[r2SCAN+rVV10] GeSi6C (space group P3m1): mean density of states in a window of roughly ±0.2 eV centred on EF = 0.075 states/eV per atom
[HSE12] hcp Ni (space group P63/mmc), +4.5% shear strain between [1-100] and [11-20]: mean density of states in a window of roughly ±0.2 eV centred on EF = 0.277 states/eV per atom, DOS spin polarization near EF = -20.32 %, largest atomic spin magnetic moment = 1.000 μB, elastic strain energy = 2.296 meV/atom, tangential stress = 0.757 GPa [measured: unstrained Ni (Fm-3m): ordered moment = 0.6 μB (for Ni, reduced to saturation at 0 K)]
[WC+SOC] intermetallic LaAl3 (space group Pm-3m) (remark: doubtful): mean density of states in a window of roughly ±0.2 eV centred on EF = 0.490 states/eV per atom, average band velocity magnitude at EF = 5.599 10⁵ m/s
[mBEEF] HfTiSi (hafnium titanium silicide) (space group I4/mmm): mean density of states in a window of roughly ±0.2 eV centred on EF = 0.846 states/eV per atom
[rVV10+SOC] ZrV2S4Se2 (space group P-3m1): mean density of states in a window of roughly ±0.2 eV centred on EF = 0.433 states/eV per atom, largest atomic spin magnetic moment = 1.152 μB, maximum magnitude of the site-projected orbital moment = 0.014 μB
[HSE06] intermetallic Ti3Sn (space group Pm-3m): mean density of states in a window of roughly ±0.2 eV centred on EF = 0.838 states/eV per atom
[r²SCAN] NbPdGe (space group I4/mmm): mean density of states in a window of roughly ±0.2 eV centred on EF = 0.510 states/eV per atom, Drude plasma energy ħω_p averaged over directions = 2.710 eV, ħω_p,ab = 2.651 eV, Drude ħω_p (c-axis component) = 2.825 eV, directionally averaged resistivity–mean free path product = 23.93 10⁻¹⁶ Ω m², (ρλ)_ab = 23.44 10⁻¹⁶ Ω m²
[r²SCAN] intermetallic TaNbV4 (space group F-43m) (remark: doubtful: the average over energy may be far from the value at the Fermi level itself, and can even change the other way): mean density of states in a window of roughly ±0.2 eV centred on EF = 1.581 states/eV per atom
[optB86b-vdW] intermetallic Ti2WIn (space group P4/mmm), +2% uniaxial strain parallel to [110]: mean density of states in a window of roughly ±0.2 eV centred on EF = 0.669 states/eV per atom, average band velocity magnitude at EF = 3.264 10⁵ m/s, elastic strain energy = 4.055 meV/atom, applied uniaxial stress (σ > 0 for tension) = 3.877 GPa
[r²SCAN] Hf3Se2 (hafnium selenide) (space group I4/mmm), same cell size and shape as Hf3Te2: mean density of states in a window of roughly ±0.2 eV centred on EF = 0.303 states/eV per atom
[PBEsol] Cd6Ga2N (space group Fm-3m): mean density of states in a window of roughly ±0.2 eV centred on EF = 0.365 states/eV per atom
[mBEEF] intermetallic Nb2TiNi (space group P4mm): mean density of states in a window of roughly ±0.2 eV centred on EF = 0.907 states/eV per atom
[LAK] Mo2CSi (space group Pmm2): mean density of states in a window of roughly ±0.2 eV centred on EF = 0.468 states/eV per atom, average band velocity magnitude at EF = 3.986 10⁵ m/s
[PBEsol] Ba4GeP (space group P4/mmm), +5.4% shear, axes [110] and [001]: mean density of states in a window of roughly ±0.2 eV centred on EF = 0.735 states/eV per atom, elastic strain energy = 1.953 meV/atom, tangential stress = 0.321 GPa
[WC] B3AlAsSb3 (space group P3m1): mean density of states in a window of roughly ±0.2 eV centred on EF = 0.162 states/eV per atom
[r2SCAN+rVV10] Rb2AgBr3Cl (space group Amm2): mean density of states in a window of roughly ±0.2 eV centred on EF = 0.457 states/eV per atom
[MS2] hcp Al (space group P63/mmc): mean density of states in a window of roughly ±0.2 eV centred on EF = 0.406 states/eV per atom, average band velocity magnitude at EF = 15.32 10⁵ m/s
[r2SCAN-L] intermetallic BaMgIn3 (space group I-4m2), +1% biaxial strain in (001), no Poisson relaxation: mean density of states in a window of roughly ±0.2 eV centred on EF = 0.345 states/eV per atom, average in-plane normal stress (+ tensile, − compressive) = 0.828 GPa
[TPSS] CaAlF6 (calcium aluminum fluoride) (space group Fm-3m): mean density of states in a window of roughly ±0.2 eV centred on EF = 1.419 states/eV per atom
[HISS+SOC] Pt3Ni3Ge2Si (space group P-62m): mean density of states in a window of roughly ±0.2 eV centred on EF = 0.196 states/eV per atom
[HSE06] L12 Pt3Ni (space group Pm-3m), +2.25% shear, axes [110] and [001]: mean density of states in a window of roughly ±0.2 eV centred on EF = 0.574 states/eV per atom, largest atomic spin magnetic moment = 1.498 μB, tangential stress = 2.340 GPa
[PBEsol] LaRu2Ga2C (space group P4/mmm): mean density of states in a window of roughly ±0.2 eV centred on EF = 0.551 states/eV per atom, polycrystalline shear modulus in the Voigt-Reuss-Hill approximation = 102.0 GPa, VRH Young's modulus = 254.0 GPa, elastic stiffness c11 = 352.1 GPa, elastic stiffness c12 = 130.1 GPa, elastic stiffness c13 = 82.16 GPa
[PBEsol] intermetallic CaRhSn (space group P4/nmm): mean density of states in a window of roughly ±0.2 eV centred on EF = 0.622 states/eV per atom, polycrystalline shear modulus in the Voigt-Reuss-Hill approximation = 30.18 GPa, VRH Young's modulus = 78.41 GPa, elastic stiffness c11 = 114.4 GPa, elastic stiffness c12 = 46.40 GPa, elastic stiffness c13 = 42.10 GPa
[BEEF-vdW] NiGe (space group Pmmn): mean density of states in a window of roughly ±0.2 eV centred on EF = 0.373 states/eV per atom, average band velocity magnitude at EF = 4.801 10⁵ m/s, Drude plasma energy ħω_p averaged over directions = 4.678 eV, directionally averaged resistivity–mean free path product = 13.29 10⁻¹⁶ Ω m²